DFT results

DFT-PBE run on NaCl-type hafnium carbide finished: volume = 12.6 Å³/atom
PET-MAD-S 1.6 (machine-learned potential) run on rock-salt scandium nitride (Fm-3m) finished: volume = 11.2 Å³/atom [measured: volume = 11.39 Å³/atom (diffraction)]
DFT (LDA) run on lithium oxide (Fm-3m) finished: volume = 7.6 Å³/atom [measured: volume = 8.18 Å³/atom (diffraction)]
PET-OMat-S (machine-learned potential) run on rock-salt SrS (Fm-3m), at 6 GPa finished: volume = 25.2 Å³/atom [measured: SrS (Fm-3m) at ambient pressure: volume = 27.27 Å³/atom (diffraction)]
MACE-MPA-0 (machine-learned potential) run on TaNbC2 (P4/mmm) finished: volume = 11.3 Å³/atom
PET-OMAD-S (machine-learned potential) run on lanthanum aluminum germanide (I41md) finished: volume = 22.9 Å³/atom [measured: volume = 23.23 Å³/atom (diffraction)]
revTPSS run on In2PAs (P3m1) finished: volume = 27.2 Å³/atom
DFT-PBEsol run on BaMg2Sb2 (C2/m) finished: volume = 31.6 Å³/atom [measured: BaMg2Sb2 (P-3m1): volume = 31.92 Å³/atom (diffraction)]
DFT-PBEsol run on rock-salt magnesium sulfide (Fm-3m), uniaxially strained by +1.5% along [110] finished: volume = 17.5 Å³/atom [measured: unstrained MgS (Fm-3m): volume = 17.61 Å³/atom (diffraction)]
DFT-PBEsol run on Cu3Au-type ZrIr3 finished: volume = 15.2 Å³/atom [measured: volume = 15.33 Å³/atom (diffraction)]
MACE-MPA-0+D3(BJ) (machine-learned potential) run on GaBPSb (P3m1), +3% biaxial strain in the (0001) plane finished: volume = 20.2 Å³/atom
DFT (LDA) run on cubic perovskite YRh3B finished: volume = 14.0 Å³/atom [measured: volume = 14.44 Å³/atom (diffraction)]
GFN1-xTB (tight binding) run on zinc-blende BP (F-43m), -0.75% uniaxial strain along [111] finished: volume = 11.9 Å³/atom [measured: unstrained BP (F-43m): volume = 11.68 Å³/atom (diffraction)]
DFT-PBE run on AlB2N2P (I-4m2), ε_biax = +2.4% in the (001) plane finished: volume = 9.8 Å³/atom
PET-OMat-S (machine-learned potential) run on CaCAs2 (R-3m) finished: volume = 30.9 Å³/atom
RPBE run on rhombohedral potassium niobate, ε_biax = -1.5% in the (0001) plane finished: volume = 13.6 Å³/atom [measured: unstrained KNbO3 (P4mm): volume = 12.98 Å³/atom (diffraction)]
CHGNet 0.3.0 (machine-learned potential) run on tetragonal strontium carbide (I4/mmm) finished: volume = 19.3 Å³/atom [measured: volume = 19.09 Å³/atom (diffraction)]
AM05 run on InAlN2 (P3m1) finished: volume = 13.0 Å³/atom
revTPSS run on CsCl-type LaCd finished: volume = 29.1 Å³/atom [measured: volume = 29.89 Å³/atom (diffraction)]
CHGNet 0.3.0 (machine-learned potential) run on rutile tin dioxide, ε_biax = -1% in the (001) plane finished: volume = 12.4 Å³/atom [measured: unstrained SnO2 (P42/mnm): volume = 11.91 Å³/atom (diffraction)]
DFT-PBE run on CaMg2Bi2 (P-3m1) finished: volume = 30.6 Å³/atom [measured: volume = 29.57 Å³/atom (173 K, diffraction)]
PET-MAD-S 1.6 (machine-learned potential) run on LiCaF3 (Pm-3m) finished: volume = 10.1 Å³/atom
DFT-r2SCAN run on rock-salt calcium selenide finished: volume = 26.2 Å³/atom
DFT-PBE run on beta-LiPb finished: volume = 22.8 Å³/atom [measured: volume = 21.84 Å³/atom (diffraction)]